Calculated properties

Calculations on CoGaV3Se8 (space group R3m) with Boltzmann equation in r2SCAN (remark: without scattering by spins) yield a highest-to-lowest directional ratio of lattice thermal conductivity κl at 300 K obtained by solving the BTE with r2SCAN force constants of 1.39, a minimum principal component of κph(300 K) from the BTE at the r²SCAN level of 4.36 W/(m K) and a r2SCAN direction-averaged lattice thermal conductivity κL at 300 K of 5.5 W/(m K). With r2SCAN+rVV10, we obtain for the (1 1 0) facet of Mo2Tc (space group I4/mmm, tetragonal) an E_surf of 3.24 J/m^2. With r²SCAN, we obtain for ZnAlON (space group R3m) a total magnetic moment per atom of 0.00 μB/atom. With r²SCAN, we obtain for Ni2ZnGe (space group Fm-3m) (spin-orbit: if heavy) a r2SCAN electron-phonon resistivity at 300 K in the lowest-resistivity direction, including any SOC correction of 15.09 micro-ohm cm, a ρ_max/ρ_min over directions (r2SCAN, SOC-corrected where applicable) of 1.00, a Ziman resistivity ρe-ph at T = 77 K (r²SCAN plus SOC correction, if any) of 3.05 micro-ohm cm, a r2SCAN phonon-limited temperature coefficient of resistivity α at 300 K with any correction for spin-orbit coupling of 0.347 % per K, a r2SCAN Drude scattering time τ of electrons at 300 K, including any SOC correction of 6.7 fs and a Drude plasma energy at the r2SCAN level, with any correction for the spin-orbit interaction of 6.96 eV. With GW (G₀W₀@r2SCAN), we obtain for InRbS2 (space group C2/c, monoclinic) a theoretical electronic band gap of 3.95 eV. With r²SCAN, we obtain for CaMgN4Zn4 (space group P-3m1, trigonal) an average volume per atom of 11.6 A^3/atom. With r²SCAN, we obtain for NiPtO2 (space group R-3m) a mass density of 11.15 g/cm^3, an energy relative to competing phases of -86 meV per atom, a cohesive energy of the solid of 4.93 eV/atom and a N(EF) of 0.41 per eV per atom. Calculations on OsRu3Si4 (space group R-3m, rhombohedral) with r²SCAN yield a mass density of 10.10 g/cm^3, an energy relative to competing phases of 20 meV per atom, a cohesive energy of the solid of 6.28 eV/atom and a N(EF) of 0.12 per eV per atom. Calculations on MgO2 (magnesium dioxide) (space group Pbca, orthorhombic) with r²SCAN yield an average volume per atom of 9.5 A^3/atom. With HSE06 with spin-orbit coupling where it matters, over all directions, we obtain for ZnInGaO4 (IGZO) (space group Imma, orthorhombic) (carriers: electrons) an electron effective mass m* of 0.26 m₀. Measurements on ZnInGaO4 (amorphous) find an electron mass of 0.34 m_e. With r²SCAN, we obtain for MnNi2 (space group I41/amd) (remark: the magnetic order is undecided) a largest local moment of 3.56 Bohr magnetons, a μ_0M_s of 1.65 T, an absolute DOS spin polarization at EF of 35 % and an energetic preference for ferromagnetism over the lowest-lying alternative ordering of 2 meV per magnetic atom. With r2SCAN+rVV10, we obtain for InNO8Zn4 (space group P21, monoclinic) a bulk modulus of 50 GPa. Calculations on ZnMoO4 (zinc molybdenum oxide) (space group C2/m, monoclinic) with HSE yield a theoretical Eg (direct) of 4.47 eV and a theoretical band-gap energy (incl. SOC) of 4.45 eV. Experimentally, ZnMoO4 (P2/c) has a band gap of 3.17 eV (powder, diffuse reflectance). Experimentally, ZnMoO4 (wolframite, P2/c) has a band gap of 3.22 eV. With phonons alone in r2SCAN, at 300 K, we obtain for Ti9Ge4Si3 (space group I-42m) (spin-orbit: if heavy) a phonon contribution to the electrical resistivity at 300 K at the r2SCAN level, with any spin-orbit coupling (SOC) correction included of 61.66 micro-ohm cm and an electron MFP at 300 K (r²SCAN, incl. SOC correction if any) of 5.5 nm. With r2SCAN+rVV10, we obtain for IrSn2 (space group Fm-3m, cubic) a net transport spin polarization along the majority-spin direction of 0.00 %, a root mean square Fermi velocity of 8.79 10⁵ m/s, a min. plasma freq. over all directions of 6.06 eV, a resistivity–mean free path product of 12.1 10⁻¹⁶ Ω m², a resistivity times electron mean free path along the axis where the product is smallest of 12.1 10⁻¹⁶ Ω m² and a resistivity–mean free path product along the least favorable axis of 12.1 10⁻¹⁶ Ω m². Calculations on Na4Sr(CN2)3 (space group Im-3m) with r2SCAN, of the electrons alone, at long wavelengths yield an optical anisotropy Δn of 0.000 and an index of refraction (n) of 1.723. Calculations on MgAl2S4 (space group I-4) with r²SCAN yield a shear modulus G of 24 GPa and a Young's modulus E of 61 GPa. Calculations on F5FeMn (space group C2/c, monoclinic) with r2SCAN+U, with HSE06's ε∞ yield a frequency of the highest optical mode at the Γ point (LO–TO splitting included) of 674 1/cm and a zero-frequency birefringence of 1.84. With r²SCAN, we obtain for tetragonal dimanganese boride (space group I4/mcm, tetragonal) a shear modulus G of 175 GPa and a Young's modulus E of 414 GPa. Calculations on Si4TiW (space group P6422, hexagonal) with r2SCAN, with independent particles yield an optical constant k of the film at 365 nm of 2.52 and a real part of the film's complex refractive index at 365 nm of 3.87. Calculations on ScZr4Os5 (space group R-3m) with r²SCAN yield an E_form of -0.62 eV/atom. Calculations on D019 Fe3Sn (space group P63/mmc, hexagonal) with r²SCAN yield an E_form of 0.07 eV/atom. With Meep, on r2SCAN with the gap of HSE06, we obtain for Ba6FGa2H3N6 (space group P-1, triclinic) (gap: HSE06, wavelength: 193, period: 100, width: 30, height: 150) an extinction ratio of the wire-grid polariser at a wavelength of 193 nm of 40.3 dB and a TM transmittance of the wire-grid polarizer at 193 nm of 29 %. Calculations on Cs2InHfV3O12 (space group P213) (temperature: 300) with r2SCAN+U yield a r²SCAN+U Boltzmann transport lattice thermal conductivity κ_lat along [001] at 300 K of 1.07 W/(m K). With r2SCAN+U, we obtain for AgO6TeV (space group Cc, monoclinic) an average volume per atom of 14.1 A^3/atom. Calculations on CaF2-type cobalt disilicide with r2SCAN, Reuss's bound at 300 K yield a BR (300 K, r2SCAN) of 188.9 GPa. In experiments on CoSi2 (Fm-3m), the bulk modulus is 158 GPa (298 K, 660 A film on Si(100), from fitted C11 and C12, Brillouin scattering). With GGA-PBEsol, we obtain for Ge3MoZr4 (space group P-31m, trigonal) a ρ(300 K) of 101.7 micro-ohm cm. Calculations on Cu3Sn4 (space group R-3m, rhombohedral) with r²SCAN yield a root mean square Fermi velocity of 11.11 10⁵ m/s, an a-axis plasma frequency of 7.48 eV, an unscreened plasma frequency along b of 7.48 eV and a plasma frequency for light polarized along c of 7.00 eV. With r2SCAN+rVV10, we obtain for γ-Si3N4 (space group Fd-3m) an E_form of -1.21 eV/atom. Experiment gives Si3N4 (Fd-3m) a formation enthalpy of -776 kJ/mol (powder, oxide melt drop solution calorimetry). With r2SCAN+rVV10, we obtain for the (20-21) surface of CaZnSnP2 (space group P63mc) (remark: may be polar) an E_surf of 0.93 J/m^2. Calculations on Al3Cu9Ge (space group P-43m, cubic) with GGA-PBEsol yield a mass density of 7.48 g/cm^3, an energy relative to competing phases of 24 meV per atom and a N(EF) of 0.19 per eV per atom. With r²SCAN, we obtain for the (10-13) facet of B2C4W5 (space group P63/mmc, hexagonal) an E_surf of 4.02 J/m^2.